Formula & Space group & System & Theory & Remark & Result & expt. \\
\hline
trigonal ordered Mg0.5Cd0.5S & P3m1 & - & MACE-MPA-0 (machine-learned potential) & - & formation energy -1.0 eV per atom & - \\
orthorhombic Al4Co5La2Pt & Cmmm & - & PBEsol & - & formation energy -0.5 eV per atom & - \\
monoclinic F4SbTl & C2 & +2% biaxial strain in the (001) plane & HSE06 & - & volume 22 Å³ per atom & unstrained F4SbTl (P21/c): volume 18.04 Å³/atom (diffraction) \\
tetragonal Ag5PdSn2 & I4/mmm & - & rSCAN & doubtful: it includes the strain energy of another functional's geometry & formation energy -0.1 eV per atom & - \\